Simulation summary

KZnAs (P6$_{3}$/mmc, hexagonal) was studied in LDA, where its calculated band-gap energy equals 0.15 eV.
Within PBEsol+DMFT, V5Te2 (I4/mmm) (on the lattice of Ta5Te2) is found to have a largest long-lived d-shell local moment in the paramagnetic state of 0.733 Bohr magnetons, an instantaneous d-shell moment (maximum over sites) of 2.088 Bohr magnetons and a quasi-particle mass in units of the bare band mass of 1.586.
FeBi2 (I4/mcm) (spins 90° spiral) was studied in rev-vdW-DF2, where its total magnetic moment per atom equals 0.00 μ_B/atom.
Within vdW-DF-cx+SOC, Mn$_{4}$Pd$_{4}$Pt$_{5}$ (I4/m, tetragonal) is found to have a total magnetic moment per atom of 1.30 μ_B/atom.
Within HSE06, Sn2Ge2Si3 (R3m) is found to have a calculated band-gap energy of 0.00 eV.
Within LDA, VNi3AlGa (Pmm2) (on the lattice of TaNi3AlGa) is found to have a calculated band-gap energy of 0.00 eV.
Within LDA, Rb$_{4}$PtAs$_{2}$ (R$\bar{3}$m, rhombohedral) (under 4.5 GPa pressure) is found to have a D(E) averaged from about 0.2 eV below to about 0.2 eV above E$_{F}$ of 0.775 states/eV per atom.
Pb$_{2}$SnNb$_{3}$O$_{9}$ (Cmmm, orthorhombic) (applied [100]–[001] shear of +2.25%) was studied in r2SCAN, where its calculated band-gap energy equals 0.00 eV.
Within TM, Fe$_{2}$Pd$_{8}$Ni (C2/m, monoclinic) is found to have a total magnetic moment per atom of 0.89 μ_B/atom.
AsFI2 (Cm) was studied in HSE06+D3(BJ), where its m$_{e}$* equals 1.06 m_e.
Within rev-vdW-DF2, TaPt$_{4}$S$_{7}$Se$_{3}$ (P3m1, trigonal) is found to have a D(E) averaged from about 0.4 eV below to about 0.4 eV above E$_{F}$ of 0.249 states/eV per atom.
Within r2SCAN+D3(BJ), C$_{3}$H$_{9}$ClSi (P2$_{1}$/m, monoclinic) (under 0.5 GPa pressure) is found to have a volume per atom of 10.2 Å³/atom. Experiment gives C3H9ClSi (P21/m) at ambient pressure a volume of 11.72 Å³/atom (157 K, diffraction).
Within PBEsol, MnFe2PtPd2 (P2/m) (on the lattice of MnFe2PtNi2) is found to have a mean nearest-neighbour distance of 2.523 Å and a mean bond length between the Pd site and its 12 nearest neighbours of 2.561 Å.
Ba2HfSe4 (P21/m) (+1.12% shear strain between [100] and [010]) was studied in LDA, where its calculated E$_{g}$ (direct) equals 2.199 eV.
Within PBEsol+DMFT, Ca$_{4}$Ir$_{2}$Rh$_{2}$AlGa (C2, monoclinic) is found to have a largest long-lived d-shell local moment in the paramagnetic state of 0.000 Bohr magnetons, an instantaneous d-shell moment (maximum over sites) of 1.044 Bohr magnetons and a quasi-particle mass in units of the bare band mass of 1.030.
CrSn$_{2}$ (P6$_{2}$22, hexagonal) was studied in v2-sregTM, where its D(E) averaged from about 0.2 eV below to about 0.2 eV above E$_{F}$ equals 0.616 states/eV per atom, its spin polarisation in the vicinity of the Fermi level equals -0.22 % and its maximum site-projected spin moment equals 2.892 Bohr magnetons.
Cu$_{3}$ZnAl$_{2}$ (Immm, orthorhombic) was studied in PET-MAD-S 1.6 (machine-learned potential), where its ΔH$_{f}$ equals -0.18 eV per atom.
Within HSE06, Na$_{2}$CdSiSe$_{4}$ (I$\bar{4}$2m, tetragonal) is found to have a ΔH$_{f}$ of -0.86 eV per atom.
Within PBE0-1/3, SiSe$_{2}$ (P2$_{1}$/c, monoclinic) (uniaxial ε_[010] = -3%, ε$_{⊥}$ = 0) is found to have a calculated E$_{g}$ (direct) of 4.409 eV.
TaNbSn$_{2}$Se$_{6}$Te$_{2}$ (P3m1, trigonal) was studied in rVV10, where its volume per atom equals 26.2 Å³/atom.
NiN4H6O4 (C2/m) (at 4 GPa) was studied in HSE06, where its energy at which optical absorption first reaches 10 per micrometre equals 3.912 eV, its power reflection coefficient at 589 nm equals 10.66 %, its refractive index at a wavelength of 589 nm equals 1.970, its k at 589 nm equals 0.000, its refractive index at a wavelength of 193 nm equals 1.616 and its k at 193 nm equals 0.765.
Within PBEsol, MnInAsSe (R3m, rhombohedral) (remark: not the ground state) is found to have a volume per atom of 26.3 Å³/atom.
FeSn4 (P4/mcc) was studied in PBEsol (remark: doubtful), where its D(E) averaged from about 0.2 eV below to about 0.2 eV above E$_{F}$ equals 0.446 states/eV per atom.
Li2TeCl6 (P-31m) was studied in r2SCAN+D3(BJ), where its volume per atom equals 22.7 Å³/atom.
Within PBEsol, LaGd5IrSe2 (Amm2) is found to have a total magnetic moment per atom of 4.07 μ_B/atom.
Within r2SCAN, Hf$_{3}$FeRh$_{2}$ (P4/mmm, tetragonal) ((001) plane strained biaxially by +2.4%) is found to have a D(E) averaged from about 0.2 eV below to about 0.2 eV above E$_{F}$ of 0.634 states/eV per atom, a spin polarisation in the vicinity of the Fermi level of 22.93 %, a maximum site-projected spin moment of 1.593 Bohr magnetons and a direction-averaged in-plane stress σ$_{ip}$ (positive for tension) of 5.090 GPa.
Within r2SCANh, C$_{16}$H$_{22}$O$_{8}$ (P$\bar{1}$, triclinic) is found to have a calculated band-gap energy of 3.60 eV.
Within TASK, MgTe (P4$_{2}$/mnm, tetragonal) (uniaxial strain ε = +0.5% along [100]) is found to have a calculated band-gap energy of 4.68 eV. Experiment gives unstrained MgTe (phase not stated) a band gap of 3.49 eV.
CrNi$_{3}$ (I4/mmm, tetragonal) was studied in PBEsol, where its density equals 8.974 g/cm3, its mean nearest-neighbour distance equals 2.446 Å, its a-axis length equals 3.459 Å, its lattice parameter c equals 7.056 Å and its mean bond length between the Ni site and its 12 nearest neighbours equals 2.462 Å.
Within HISS, TaRu$_{5}$Si$_{4}$ (P4/mmm, tetragonal) is found to have a volume per atom of 12.7 Å³/atom.
Mg4CuGa (I422) (at 8 GPa) was studied in WC, where its D(E) averaged from about 0.2 eV below to about 0.2 eV above E$_{F}$ equals 0.348 states/eV per atom.
Within PBEsol+D3(BJ), In$_{3}$Ga$_{5}$N$_{7}$Sb (Pm, monoclinic) (remark: doubtful: it includes the strain energy of another functional's geometry) is found to have a ΔH$_{f}$ of -0.16 eV per atom.